DFT results

Compound  Symmetry  Case  experiment  Functional  Remark  Result
C3H6Cl6Si3  P-1  P = 1 GPa  -  DD-RSH-CAM  -  calculated smallest direct gap 8.640 eV
2H-CuGaO2  P63/mmc  -  CuGaO2 (Pna21): band gap 1.47 eV (powder, diffuse reflectance absorption edge)  HSE06 hybrid DFT  -  calculated smallest direct gap 3.816 eV
MgZnTe2  Pmn21  +3% strain applied along the [100] axis  -  LAK  -  calculated smallest direct gap 2.373 eV
fcc Ar  Fm-3m  -  band gap 14.17 eV (solid, Wannier exciton series limit, exciton absorption spectra)  optB88-vdW  -  calculated smallest direct gap 8.442 eV
Ba4Au2SbP  P2/m  lattice parameters set to Ba4Au2AsP values  -  HSE06 hybrid DFT  -  calculated smallest direct gap 0.322 eV
GaBr2  Cm  -  -  DD-PBE0  -  calculated smallest direct gap 4.501 eV
Cd5Be3S7Te  Cm  -  -  GLLB-SC  -  calculated smallest direct gap 2.575 eV
Li4Bi2Al2Se3S5  P1  -  -  AM05  -  calculated smallest direct gap 1.794 eV
CsSrP  P4/nmm  -  -  HSE06 hybrid DFT  -  calculated smallest direct gap 2.055 eV; shear modulus (Hill average) 9.09 GPa; Young's modulus (Hill average) 23.76 GPa; elastic constant C11 41.00 GPa; elastic constant C12 6.17 GPa; elastic constant C13 13.91 GPa
Ba2CaSb2  P-3m1  -  -  DFT-LDA  doubtful: the gap is so narrow that the bands may be crossed or inverted  calculated smallest direct gap 0.546 eV
HfPt2S2Se4  P3m1  P = 1 GPa  -  HSE06+D3  -  calculated smallest direct gap 1.461 eV
In4PAsSb2  Amm2  at 1 GPa  -  HSE06 hybrid DFT  -  calculated smallest direct gap 0.338 eV
KNaBeGeCl6  R3  (0001) plane strained biaxially by +2%  -  DD-r2SCANH  -  calculated smallest direct gap 7.188 eV
BaZrO3  I4/mcm  -  BaZrO3 (cubic perovskite, Pm-3m): smallest direct gap 4.89 eV (UV-visible transmittance)  evGW@r2SCAN  -  calculated smallest direct gap 5.490 eV; median energy of the optical transitions 10.69 eV
AlGa3Te3Se  Cm  +1% biaxial strain in (001), no Poisson relaxation  -  r2SCAN+D3(BJ)  -  calculated smallest direct gap 1.023 eV
LuAsO3  R3m  -  -  HSE06 hybrid DFT  -  calculated smallest direct gap 5.781 eV; shear modulus (Hill average) 26.05 GPa; Young's modulus (Hill average) 70.62 GPa; elastic constant C11 161.5 GPa; elastic constant C12 99.03 GPa; elastic constant C13 54.03 GPa